Simulation summary

Crystal & Symmetry & Method & Result & observed \\
\hline
orthorhombic MnCoB & Pmma, No. 51 & r2SCAN & magnetic moment per atom 0.00 μB per atom & - \\
Cs5K4As3 & P-3m1 & HSE06 & calculated E$_{gap}$ 1.62 eV & - \\
rhombohedral Mn$_{2}$FeWO$_{6}$ & R3, No. 146 & r2SCAN & density ρ 6.66 g cm⁻³; formation energy ΔE$_{cp}$ relative to the most competing phases 70 meV/atom; E$_{coh}$ 5.60 eV/atom & - \\
Lu2Rh3Ge & R-3m & r2SCAN & density ρ 11.88 g cm⁻³; formation energy ΔE$_{cp}$ relative to the most competing phases -2 meV/atom; E$_{coh}$ 5.76 eV/atom; density of states at the Fermi level 0.56 per eV per atom & - \\
cubic Hf$_{6}$Ni$_{8}$Ir$_{8}$Si$_{7}$ & Fm$\bar{3}$m, No. 225 & r2SCAN & magnetic moment per atom 0.00 μB per atom & - \\
spinel trinickel tetraselenide & - & r²SCAN+rVV10 & V/N 17.3 Å³/atom & Ni3Se4 (C2/m): volume 16.79 Å³/atom (diffraction) \\
rhombohedral TlYS$_{2}$ & R$\bar{3}$m, No. 166 & HSEsol & E$_{form}$ -1.66 eV/atom & - \\
Pt5P2 & C2/c & PBE & shear elastic modulus 24 GPa; modulus of elasticity 69 GPa & - \\
rhombohedral TlCdO$_{2}$Cl & R$\bar{3}$m, No. 166 & r²SCAN+rVV10 & E$_{exf}$ per unit area 14.4 meV/Å²; electron affinity (EA) of the free-standing layer 7.57 eV & - \\
cubic UCu$_{5}$ & F$\bar{4}$3m, No. 216 & PBE & E$_{form}$ 0.09 eV/atom & - \\
monoclinic TlAcF$_{6}$ & P2$_{1}$/m, No. 11 & PBEsol & V/N 13.9 Å³/atom & - \\
tetragonal UHTe & P4/nmm, No. 129 & PBE & E$_{form}$ -0.55 eV/atom & - \\
tetragonal Rb$_{2}$MnF$_{4}$ (rubidium tetrafluoromanganate(II)) & I4/mmm, No. 139 & r²SCAN+U & E$_{form}$ -3.01 eV/atom & - \\
tetragonal Sc$_{4}$FeOsTl$_{2}$ & P4/mmm, No. 123 & r2SCAN & magnetic moment per atom 0.13 μB per atom & - \\
rhombohedral CsLaTe$_{2}$ & R$\bar{3}$m, No. 166 & PBE & magnetic moment per atom 0.00 μB per atom & - \\
orthorhombic YPt$_{2}$Tl & Pmma, No. 51 & r2SCAN & magnetic moment per atom 0.00 μB per atom & - \\